When ordered BaS0.25Se0.75 [Pmmm] is calculated with r2SCAN+D3(BJ)-ATM, the volume is 35 Å³/atom.
We ran r²SCAN on W3N2 [R-3m] and found that its energy of formation is -0.3 eV/atom.
We ran r2SCAN-L on 1T-PdSe2 (at 5 GPa) (remark: doubtful) and found that its mean Fermi velocity is 5.465 10⁵ m/s.
We ran PET-OMat-S (machine-learned potential) on AlHfZn [I4mm] and found that its volume is 17 Å³/atom.
When TaLiO2 [P6_3/mmc] is calculated with sX-LDA, the theoretical smallest direct gap is 2.356 eV.
When ferroelectric NbLiO3 [R3c] (shear strain of +2.4% between the [0001] and [1-100] directions) is calculated with r²SCAN, the mean distance to the nearest neighbour is 1.904 Å, the shortest distance from Nb to its first shell of neighbours is 1.862 Å and the longest distance from Nb to its first shell of neighbours is 2.185 Å.
When LuRu2Ga2B [P4/mmm] is calculated with PBEsol, the resistivity times mean free path, ρλ (in the basal plane) is 20.41 10⁻¹⁶ Ω m², the resistivity times mean free path, ρλ (along c) is 24.98 10⁻¹⁶ Ω m², the Poisson's ratio (Hill average) is 0.272, the longitudinal speed of sound in a polycrystal is 5.474 km/s, the transverse speed of sound in a polycrystal is 3.063 km/s and the elastic Debye temperature is 411.2 K.
We ran PBEsol on Ca2RbCl5 [Immm] and found that its volume is 26 Å³/atom.
When Sc3ZnGa2 [P4/mmm] is calculated with rVV10, the density of states within about 0.2 eV of the Fermi level is 0.611 states/eV per atom.
We ran r2SCAN+D3(BJ) on Rb2TeO4 [I4/mmm] and found that its hole mass (harmonic mean over directions) is 2.326 m_e.
We ran PBEsol on Ni2SiO4 spinel (-0.8% (110) biaxial strain) and found that its volume is 9 Å³/atom. In the lab, unstrained Ni2SiO4 (Fd-3m) shows a volume of 9.30 Å³/atom (293 K, diffraction).
When Bi2Sr2Ba [P-3m1] is calculated with PBEsol+D3 (remark: doubtful: it relaxed to a cell whose proportions differ from the given one's by over 8%; without LO-TO splitting), the top optical phonon is 125 cm-1.
When alpha-SrSi2 is calculated with r²SCAN, the density is 3.415 g/cm³, the mean distance to the nearest neighbour is 2.682 Å, the lattice constant a is 6.540 Å and the mean distance from Sr to its 8 nearest neighbours is 3.289 Å. As measured, it has a density of 3.35 g/cm³ (cubic) and a = 6.515 Å (diffraction).
When Sc2AuO2 [I4/mmm] is calculated with PBEsol, the volume is 14 Å³/atom.
We ran SevenNet-l3i5+D3(BJ) (machine-learned potential) on ordered In0.6Al0.4As [R3m] (at 3 GPa) and found that its volume is 25 Å³/atom.
We ran PBEsol on Sn2GeSi9 [P3m1] and found that its volume is 22 Å³/atom.
When Hf2ZrTiN2 [Amm2] is calculated with OFR2, the density of states within about 0.4 eV of the Fermi level is 0.458 states/eV per atom.
When TiTeSe2S2 [P-1] is calculated with HSE03, the theoretical band gap is 0.4 eV.
We ran LDA on β-Sn (under uniaxial strain of +1% in the [001] direction) (remark: without LO-TO splitting) and found that its top optical phonon is 130 cm-1. Experimentally, unstrained Sn (beta-Sn, body-centred tetragonal, I41/amd) has a highest zone-centre phonon of 125.1 cm⁻¹ (300 K, Raman scattering).
When ScLaCuGa [F-43m] is calculated with r²SCAN, the energy of formation is -0.4 eV/atom.
We ran r²SCAN on B4PNSb2 [R3m] and found that its volume is 14 Å³/atom.
We ran PBEsol on ordered BeCdS1.5Te0.5 [R3m] and found that its elastic constant C13 is 42.93 GPa, its elastic constant C33 is 136.9 GPa, its elastic constant C44 is 21.27 GPa, its Poisson's ratio (Hill average) is 0.330, its longitudinal speed of sound in a polycrystal is 4.644 km/s and its transverse speed of sound in a polycrystal is 2.340 km/s.
When LiNi2P2 [I4/mmm] (+4.5% biaxial strain in the (001) plane) is calculated with HSE06, the volume is 13 Å³/atom. In the lab, unstrained LiNi2P2 (I4/mmm) shows a volume of 13.04 Å³/atom (diffraction).
When Pt5Mg [Cmmm] (under uniaxial strain of +1.5% in the [100] direction, other dimensions fixed) is calculated with PET-OMAD-S (machine-learned potential) (remark: without LO-TO splitting), the top optical phonon is 284 cm-1.
When rhombohedral GdOF is calculated with HSE06, the largest spin moment on one atom is 6.937 μB.
We ran PBEsol on SrFeN [P4/nmm] and found that its elastic constant C13 is 41.39 GPa, its elastic constant C33 is 147.3 GPa, its elastic constant C44 is 9.00 GPa, its largest spin moment on one atom is 2.422 μB and its Poisson's ratio (Hill average) is 0.349.
When TaBTe [R-3m] is calculated with r2SCAN+D3(BJ), the density of states within about 0.2 eV of the Fermi level is 0.152 states/eV per atom.
When LiNbO3-type TiMgO3 [R3c] (+2% (10-10) biaxial strain) is calculated with r²SCAN, the volume is 10 Å³/atom. When unstrained TiMgO3 (R-3) is measured, the volume is 10.25 Å³/atom (diffraction).
We ran HSE06 on Zr2S3Se [Pm] and found that its theoretical band gap is 1.4 eV.
We ran HSE06 on Ga5ZnSc [P4/mmm] and found that its bulk modulus is 67 GPa.
We ran HSE06+BSE on M'-YTaO4 [P2/c] (+2% biaxial strain in the (100) plane, other dimensions held) (remark: doubtful: the result may have an error that comes from the set-up or the analysis) and found that its energy of the lowest bright exciton is 5.138 eV.
When In2Al2N3Sb [Pm] (-1.5% biaxial strain in the (100) plane) is calculated with r²SCAN, the volume is 16 Å³/atom.